{"formula": "orthorhombic YRhPt", "sg": "Imma, orthorhombic", "xc": "GGA-PBEsol", "longitudinal wave speed cL in a polycrystal [km s⁻¹]": 4.823, "transverse elastic wave velocity in the polycrystal [km s⁻¹]": 2.517, "θD from the mean sound velocity [K]": 321.7}
{"formula": "orthorhombic NbW", "sg": "Cmme, orthorhombic", "xc": "GGA-PBEsol", "electronic density of states near the Fermi level (within about 0.2 eV) [states/eV per atom]": 0.631, "average vF [10⁵ m/s]": 6.208, "polarization-averaged intraband plasma energy [eV]": 7.243, "directionally averaged resistivity–mean free path product [10⁻¹⁶ Ω m²]": 7.360, "energy difference ΔE with respect to the Cmmm phase [meV atom⁻¹]": 8.60}
{"formula": "monoclinic ZnMoO4", "sg": "P2/c, monoclinic", "case": "uniaxially strained by -1.5% along [001]", "xc": "HSE", "remark": "without LO-TO splitting", "highest optical phonon frequency at Γ [cm⁻¹]": 919, "measured": "unstrained ZnMoO4 (P2/c): highest zone-centre phonon = 878 cm⁻¹ (powder, FT-Raman)"}
{"formula": "cubic Si4C3Ge", "sg": "P-43m, cubic", "case": "+1.5% equibiaxial strain in (001)", "xc": "MS-PBEl", "E_strained − E_unstrained [meV atom⁻¹]": 5.112, "average in-plane stress (σxx + σyy)/2 (tensile > 0) [GPa]": 4.381}
{"formula": "tetragonal CaHfN2", "sg": "P4/nmm, tetragonal", "xc": "HSE", "theoretical band-gap energy [eV]": 2.89}
{"formula": "cubic TiAuGa", "sg": "F-43m, cubic", "case": "fixed HfAuGa cell", "xc": "WC", "min. optical phonon freq. at Γ (imag. as negative) [cm⁻¹]": 149.9}
{"formula": "triclinic FrRuCl2F4", "sg": "P-1, triclinic", "xc": "GGA-PBEsol", "remark": "not the ground state; doubtful: the cell and its end members may not have kept one structure", "excess enthalpy over a mechanical mixture of R-3 FrRuF6 and R-3 FrRuCl6 [meV atom⁻¹]": 8.455}
{"formula": "Pb7Sn3", "sg": "C2/m", "case": "-1% biaxial strain in the (001) plane", "xc": "GGA-PBEsol", "min. optical phonon freq. at Γ (imag. as negative) [cm⁻¹]": 24.54}